Calculations on Nb3WO8 in Pm-3m with DFT (r2SCAN) yield a lowest ω_opt(Γ) (< 0 if imaginary) of -141.4 cm^-1. With DFT (PBEsol), we obtain for MgHgSiGeAs4 in I-4 a second-order elastic constant C44 of 37.58 GPa, an ω_max(Γ) of the simulation cell of 374.0 cm^-1, an energy of mixing ΔE_mix (reference states: MgHgSi2As4 and MgHgGe2As4, both in space group I-4) of -0.110 meV per atom, a Poisson's ratio (Voigt–Reuss–Hill average) of 0.304, a longitudinal wave velocity of the polycrystalline aggregate of 4.288 km/s and a polycrystalline shear wave velocity of 2.274 km/s. With hybrid DFT (HSE06), we obtain for NaCaLuH6 in P-6 (-1.5% biaxial strain in the (0001) plane) a computed electronic band gap of 4.21 eV. Calculations on La3In2 in I4/mmm with DFT (PBEsol) yield a ΔHf of -0.39 eV per atom. With HSE06@PBE, we obtain for InAsO4 in I41/a (on the lattice of BiAsO4) a computed smallest direct gap of 1.931 eV. Calculations on Au2InSn2Sb in P-4m2 with hybrid DFT (HSE06) yield a volume per atom of 25.3 Å^3/atom. Calculations on Y2InAlN4 in P3m1 with rSCAN yield a computed electronic band gap of 1.47 eV. With MACE-MPA-0 (machine-learned potential), we obtain for Pt2Si in I4/mmm (+1% uniaxial strain along [001]) a lowest ω_opt(Γ) (< 0 if imaginary) of 143.3 cm^-1. Calculations on CaBiSbTiO6 in R3 with MACE-MPA-0 (machine-learned potential) yield a ΔHf of -2.27 eV per atom. Calculations on Hf5S2Se6Te2 in P3m1 with rVV10 yield a lowest ω_opt(Γ) (< 0 if imaginary) of 11.95 cm^-1. Calculations on BaCaBiF in P4/nmm with PET-MAD-S 1.6 (machine-learned potential) yield a second-order elastic constant C44 of 19.59 GPa, a Poisson's ratio (Voigt–Reuss–Hill average) of 0.262, a longitudinal wave velocity of the polycrystalline aggregate of 3.228 km/s, a polycrystalline shear wave velocity of 1.833 km/s and a Debye temperature from elastic wave velocities of 194.3 K. Calculations on ordered Hf0.5Zr0.5O2 in Pc (+0.5% biaxial strain in the (001) plane) with DFT (PBEsol) yield a strain energy of 0.732 meV per atom and an average in-plane stress (tensile positive) of 2.105 GPa. With DFT (PBEsol), we obtain for Mo3Sn in Pm-3n (on the lattice of Mo3Al) a computed electronic band gap of 0.00 eV. Calculations on SrAgBi in I41md with DFT (PBEsol) (remark: without LO-TO splitting) yield a highest optical phonon frequency at Γ of 154 cm^-1. Calculations on ordered K1.5Li0.5O in Ibam with SevenNet-l3i5 (machine-learned potential) yield a ΔHf of -1.17 eV per atom. Calculations on Al5P3NSb in R3m with hybrid DFT (HSE06) (remark: doubtful: it includes the strain energy of another functional's geometry) yield a ΔHf of -0.48 eV per atom. Calculations on Sn3GeS2Se6 in P3m1 (-1.6% biaxial strain in the (0001) plane) with MACE-MPA-0+D3(BJ) (machine-learned potential) yield a lowest ω_opt(Γ) (< 0 if imaginary) of 15.64 cm^-1. Calculations on CaMgSbI in R-3m with PET-OMat-S+D3(BJ) (machine-learned potential) yield a volume per atom of 32.3 Å^3/atom. With DFT (r2SCAN), we obtain for FrLiHgS2 in I-4m2 (+1.5% shear strain between [110] and [001]) an average nearest-neighbor distance ⟨dNN⟩ of 2.802 Å, a minimum first-shell distance around Hg of 2.581 Å and a maximum distance from Hg to its first-shell neighbors of 2.581 Å. With rSCAN, we obtain for V2TaSi2 in P4/mbm a computed electronic band gap of 0.00 eV. Calculations on CaYCuSi in F-43m with DFT (r2SCAN) yield a computed electronic band gap of 0.00 eV. Calculations on Sn3Ge5 in P-4m2 (-0.75% biaxial strain in the (110) plane) with vdW-DF-C09 yield an electronic density of states near the Fermi level (within about 0.2 eV) of 0.052 states/eV per atom. With SevenNet-l3i5+D3(BJ) (machine-learned potential), we obtain for LiTiNO in Pmmn a B0 of 150 GPa. With MACE-MPA-0 (machine-learned potential), we obtain for InGa2AlP2As2 in Cm a volume per atom of 23.5 Å^3/atom. Calculations on orthorhombic Sb2S3 (+2% uniaxial strain along [001]) with HSE06+D3 yield a maximum distance from Sb to its first-shell neighbors of 2.811 Å and a mean strain normal to the load axis of -0.488 %. Calculations on Zr2GaSi2 in C2/c with DFT (r2SCAN) yield an intrinsic resistivity at 300 K of 40.4 micro-ohm cm. Calculations on ScZrN in P-6m2 (-0.75% biaxial strain in the (11-20) plane) with hybrid DFT (HSE06) yield a lowest ω_opt(Γ) (< 0 if imaginary) of 51.71 cm^-1. With hybrid DFT (HSE06), we obtain for NaLaIn2Cl6 in R3 a volume per atom of 32.9 Å^3/atom. With DFT (r2SCAN), we obtain for Y2AgGa in P4/mmm (on the lattice of Y2CuGa) an electronic density of states near the Fermi level (within about 0.2 eV) of 0.572 states/eV per atom, an average band velocity magnitude at EF of 4.214 10⁵ m/s, an isotropically averaged Drude plasma energy of 3.889 eV, an intraband plasma energy for polarisation parallel to the basal plane of 3.943 eV, an ωp ∥ c of 3.780 eV and a ρ0λ averaged over transport directions of 16.57 10⁻¹⁶ Ω m². Calculations on FrKCl2 in R-3m with DFT (r2SCAN) (remark: without LO-TO splitting) yield a highest optical phonon frequency at Γ of 145 cm^-1. Calculations on Cu2HgSiS4 in Pc with r2SCAN+rVV10 yield a directionally averaged hole effective mass (harmonic mean) of 0.580 mₑ. Calculations on LaScO3 in R-3 with HSE06+BSE (remark: doubtful) yield a binding energy E_bind of the lowest momentum-direct exciton of 0.603 eV, a lowest optically allowed excitonic transition energy of 5.162 eV and a refractive index at 589 nm including excitonic effects of 2.161. In the lab, LaScO3 (Pnma) shows a refractive index of 2.11 (film, ellipsometry at 400 nm).